Simulation summary

## Nb2PtCu (P4/mmm), on the lattice of Zr2PtCu
LDA results
calculated band-gap energy: 0.00 eV

## SnPtSe4, isolated sheet
HSEsol results
calculated band-gap energy: 1.52 eV

## NaTa3O8 (Pmmn), uniaxial strain ε = +1.2% along [010]
GGA-PBEsol results
calculated band-gap energy: 3.12 eV

## Ru2CoNiGe4 (R-3m)
WC results
calculated band-gap energy: 0.00 eV

## CuPt-ordered Ga0.5Al0.5As (R3m)
GW (G₀W₀@PBE) results
calculated band-gap energy: 1.68 eV

## GeSc2STe3, isolated sheet
GGA-PBE results
remark: doubtful: the gap is so narrow that the bands may be crossed or inverted
calculated band-gap energy: 0.04 eV

## NbMo3N4 (C2/m), ε_biax = -0.5% in the (010) plane
GGA-PBE results
calculated band-gap energy: 0.00 eV

## AsAl2BN4 (Pm)
PBEsol0 results
calculated band-gap energy: 2.93 eV

## MgZnSc4Se8 (F-43m)
PBE0 results
calculated band-gap energy: 2.15 eV

## BaAlBO3F2 (P-62c), biaxially strained by -1.5% in the (0001) plane, cell otherwise fixed
PBE0@PBE results
calculated band-gap energy: 9.26 eV
measured: unstrained BaAlBO3F2 (P-62c): optical gap 7.52 eV (UV absorption edge)

## CuTe2Br, isolated sheet, at the lattice parameters of CuTe2Cl
HSE results
calculated band-gap energy: 1.85 eV

## In3O4Br (P4/mmm)
GGA-PBE results
calculated band-gap energy: 0.00 eV

## PbSnHf2O6 (P4/mmm)
TASK results
calculated band-gap energy: 3.29 eV

## LaScSb2O6 (R3m)
HSE results
calculated band-gap energy: 4.58 eV

## half-Heusler ScPdSb
r²SCANh results
calculated band-gap energy: 0.66 eV
measured: band gap 0.23 eV

## SnSiGe2 (R3m), +1% biaxial strain in the (10-10) plane
LAK results
calculated band-gap energy: 0.00 eV